revPBE+D3 run on InTe in Fm-3m finished: volume = 29 Å³ per atom [measured: volume 29.22 Å³/atom (diffraction)]
LDA run on terbium tetraboride (TbB4) in P4/mbm finished: volume = 10 Å³ per atom [measured: volume 10.25 Å³/atom (diffraction)]
B3LYP run on CsCu2I3 in Cmcm (remark: it relaxed far from the starting structure) finished: calculated energy gap = 3.6 eV
LDA run on copper(II) metaarsenite (CuAs2O4) in P4_2/mbc (remark: the highest of several in any direction) finished: wavenumber of the LO mode at the zone centre = 745 cm⁻¹
B3LYP run on RhPb in P6/mmm finished: lattice parameter a = 5.799 Å, lattice constant c = 4.523 Å [measured: a = 5.678, c = 4.428 Å (CoSn type, X-ray diffraction)]
LDA run on beryllonite (sodium beryllium phosphate) finished: total (electronic + ionic) dielectric constant = 7
vdW-DF3-opt2 run on B2 HfRh finished: lattice parameter a = 3.244 Å [measured: a = 3.227 Å (diffraction)]
HSE06 run on nickel orthovanadate (Ni3V2O8) in Cmce finished: K0 = 141 GPa [measured: bulk modulus 139 GPa (orthorhombic kagome staircase, 298 K, third-order Birch-Murnaghan fit, synchrotron X-ray diffraction)]
GGA-PBEsol run on Tl2CeP2S7 in P21/c finished: volume = 25 Å³ per atom [measured: volume 25.06 Å³/atom (175 K, diffraction)]
PBEsol+U run on Co4Nb2O9 in P-3c1, on the r2SCAN+D4 structure (remark: on the structure from r²SCAN+D4, of the electrons alone, at long wavelengths) finished: refractive index = 2.50, n_max − n_min = 0.115
RPBE run on zinc-blende copper monobromide finished: heat of formation = -0.2 eV/atom [measured: formation enthalpy -104.6 kJ/mol (298 K)]
SCAN run on HfPtSn in F-43m finished: heat of formation = -1.2 eV/atom
optB86b-vdW run on pentatitanium trisilicide (Ti5Si3) in P6_3/mcm finished: K0 = 144 GPa [measured: bulk modulus 140 GPa (single crystal, Hill average of elastic constants measured by resonance)]
HSE06+D3 run on FeOCl in Pmmn finished: heat of formation = -1.5 eV/atom [measured: formation enthalpy -407.1 kJ/mol (298 K)]
vdW-DF2 run on niobium tin carbide MAX phase finished: C33 = 198 GPa, C44 = 75.2 GPa, C66 = 59.1 GPa
vdW-DF3-opt2 run on europium orthophosphate (EuPO4) in P2_1/c finished: calculated energy gap = 0.0 eV
r2SCAN+D3 run on orthorhombic copper metagermanate finished: calculated energy gap = 1.7 eV [measured: band gap 3.5 eV (orthorhombic chain germanate, optical absorption)]
HSE06 run on caesium silver antimony chloride double perovskite in Fm-3m finished: heat of formation = -1.4 eV/atom
SCAN run on elemental thallium (Tl) in P6_3/mmc finished: lattice parameter a = 3.519 Å, lattice constant c = 5.514 Å [measured: a = 3.457 Å (α, hP2)]
vdW-DF3-opt2 run on RbCuZrS3 in Cmcm finished: calculated direct gap Eg^dir = 0.60 eV [measured: band gap 1.44 eV (diffuse reflectance)]
G0W0@HSE06 run on ferroelectric lithium metatantalate, geometry optimized with r2SCAN finished: calculated energy gap = 6.3 eV [measured: band gap 4.8 eV]
r2SCAN with independent particles and HSE06's gap run on monoclinic lanthanum dititanate, geometry optimized with r2SCAN finished: high-frequency dielectric constant = 4.75
r2SCAN+D3 run on sillenite-type bismuth silicon oxide finished: heat of formation = -1.5 eV/atom
rVV10 run on trirutile cobalt(II) antimonate finished: heat of formation = -1.4 eV/atom